First-principles data

DFT (r2SCAN) run on Ca2AuP (space group R3m, No. 160) finished: mean atomic volume = 27.0 Å³/atom
DFT (PBEsol) run on Mg4HgSe2Te3 (space group Imm2) finished: minimum optical phonon frequency ω_min at the Γ point (imaginary modes negative) = 22.25 1/cm
PET-OMAD-S (machine-learned potential) run on AuAl (space group P4/nmm) finished: mean atomic volume = 16.4 Å³/atom
HSE06+D3(BJ) run on TeSe2 (space group C2, No. 5), (010) in-plane biaxial strain of -1.5% finished: calculated VBM–CBM gap = 1.22 eV
HISS run on Y2CuAgC (space group P4/mmm, No. 123) finished: calculated VBM–CBM gap = 0.00 eV
LDA+U run on CsOsF6 (space group R-3m) finished: magnetization M = 0.38 Bohr magnetons per atom
hybrid DFT (HSE06) run on GaAl3P2Sb2 (space group P-4m2, No. 115) finished: calculated E_g^dir = 1.476 eV
PET-OMat-S (machine-learned potential) run on AgTlTe (space group P-6m2) finished: arithmetic mean of the Voigt and Reuss shear moduli = 9.72 GPa, E_VRH = 25.93 GPa, relative energy vs. the Pnma polymorph = 15.74 meV/atom, Hill-averaged Poisson ratio = 0.333, aggregate compressional wave velocity V_P = 2.244 km s⁻¹, speed of sound (shear waves, polycrystal) = 1.122 km s⁻¹
DFT (PBEsol) run on NaLaIn2Br6 (space group R3, No. 146) (remark: without LO-TO splitting) finished: highest optical phonon frequency at Γ = 158 1/cm
DFT (r2SCAN) run on SrZnSi (space group P6_3/mmc, No. 194) finished: electronic density of states near the Fermi level (within about 0.2 eV) = 0.178 states/eV per atom, directionally averaged bare plasma frequency = 1.732 eV, in-plane Drude plasma frequency = 2.020 eV, ħω_p,c = 0.916 eV, ρ_0λ averaged over transport directions = 73.56 10⁻¹⁶ Ω m², in-plane ρλ product = 57.01 10⁻¹⁶ Ω m²
DFT (r2SCAN) run on Pt3Te2 (space group R32, No. 155) finished: electronic density of states near the Fermi level (within about 0.2 eV) = 0.296 states/eV per atom, directionally averaged bare plasma frequency = 3.754 eV, in-plane Drude plasma frequency = 3.754 eV, ħω_p,c = 3.753 eV, ρ_0λ averaged over transport directions = 22.39 10⁻¹⁶ Ω m², in-plane ρλ product = 21.76 10⁻¹⁶ Ω m²
SOGGA run on Rb2CdF2I2 (space group I4/mmm, No. 139), (001) in-plane biaxial strain of -1% finished: calculated E_g^dir = 2.517 eV
hybrid DFT (HSE06) run on SbAlF6 (space group R-3, No. 148) finished: calculated E_g^dir = 6.084 eV
HSE12s run on B2 RhGa (remark: without LO-TO splitting) finished: highest optical phonon frequency at Γ = 190 1/cm
DFT (r2SCAN) run on magnesium germanium nitride (space group R-3m, No. 166), (10-10) in-plane biaxial strain of -1.5% finished: strain energy per atom = 7.168 meV/atom, average in-plane stress (tensile positive) = -7.838 GPa
DFT (r2SCAN) run on HfWCu (space group P4/nmm, No. 129) finished: minimum optical phonon frequency ω_min at the Γ point (imaginary modes negative) = 74.77 1/cm
hybrid DFT (HSE06) run on lanthanum orthotantalate (space group I4_1/a, No. 88) finished: calculated VBM–CBM gap = 6.41 eV
BEEF-vdW run on Li2SnGeSe3S (space group Cm, No. 8), (100) in-plane biaxial strain of -1.6% finished: calculated E_g^dir = 1.682 eV
DFT (PBEsol) run on La3AuZn2 (space group P4/mmm, No. 123) finished: formation energy per atom = -0.43 eV/atom
HSE06+D3 run on LiYCl4 (space group C2/m, No. 12), ε_[010] = -1%, uniaxial finished: distance from lithium to the furthest atom in its first coordination sphere = 2.698 angstrom, average Poisson strain = 0.315 %
DFT (PBEsol) run on barium aluminum sulfide (space group I422, No. 97) finished: arithmetic mean of the Voigt and Reuss shear moduli = 21.01 GPa, E_VRH = 52.83 GPa, elastic constant C11 = 58.80 GPa, elastic constant C12 = 18.77 GPa, elastic constant C13 = 18.87 GPa
DFT (PBEsol) run on Mo2C (space group R-3m) finished: electronic density of states near the Fermi level (within about 0.2 eV) = 0.542 states/eV per atom, Fermi-surface average of v_F = 5.485 10⁵ m/s, directionally averaged bare plasma frequency = 6.178 eV, in-plane Drude plasma frequency = 6.550 eV, ħω_p,c = 5.359 eV, ρ_0λ averaged over transport directions = 7.869 10⁻¹⁶ Ω m²
r2SCAN0 run on BeZnTe2 (space group R3m, No. 160), (0001) in-plane biaxial strain of +1.2% finished: calculated E_g^dir = 3.890 eV
hybrid DFT (HSE06) run on TiTa2C2 (space group Immm, No. 71) (remark: without LO-TO splitting) finished: highest optical phonon frequency at Γ = 677 1/cm
hybrid DFT (HSE06) run on In4AlP5 (space group Imm2, No. 44) finished: calculated VBM–CBM gap = 1.77 eV; vs experiment: Al0.2In0.8P (P63mc): band gap 1.8 eV (nanostructure, 300 K, broad cathodoluminescence peak assigned to the shell)
rVV10 run on Zr2MoSe3Te3 (space group P3m1) finished: density = 6.184 g cm⁻³, mean NN distance = 2.765 angstrom, unit cell dimension a = 3.778 angstrom, unit-cell edge length c = 19.51 angstrom, average Mo-site bond length (6 nearest neighbors) = 2.803 angstrom
r2SCAN+D3(BJ)-ATM run on LuTaN2O (space group Pmc2_1, No. 26) (remark: doubtful: it includes the strain energy of another functional's geometry) finished: formation energy per atom = -2.17 eV/atom
hybrid DFT (HSE06) run on digallium trisulfide (space group Cm, No. 8) finished: unit cell dimension a = 16.27 angstrom, lattice parameter b = 3.687 angstrom, unit-cell edge length c = 9.041 angstrom, density = 3.176 g cm⁻³, mean NN distance = 2.241 angstrom, ∠(a, c) of the conventional cell = 114.7 °; vs experiment: Ga2S3 (Cc): density 3.75 g/cm³
DFT (r2SCAN) run on TiTa4Mo (space group C2/m, No. 12), ε_[100] = +0.75%, uniaxial finished: mean atomic volume = 17.5 Å³/atom
DFT (LDA) run on MnCoIrSn (space group Pmmm, No. 47) finished: electronic density of states near the Fermi level (within about 0.2 eV) = 0.857 states/eV per atom, Fermi-surface average of v_F = 2.337 10⁵ m/s, spin polarisation in the vicinity of the Fermi level = 14.73 %, largest local magnetic moment (spin contribution) = 3.150 μ_B
DSH run on Cs2SeCl4Br2 (space group I4/mmm, No. 139), (001) in-plane biaxial strain of -3% finished: calculated E_g^dir = 4.233 eV
DFT (r2SCAN) run on YSc2Ni3 (space group P4/mmm, No. 123), in the unit cell of YSc2Pd3 finished: ρ_0λ along c = 9.755 10⁻¹⁶ Ω m²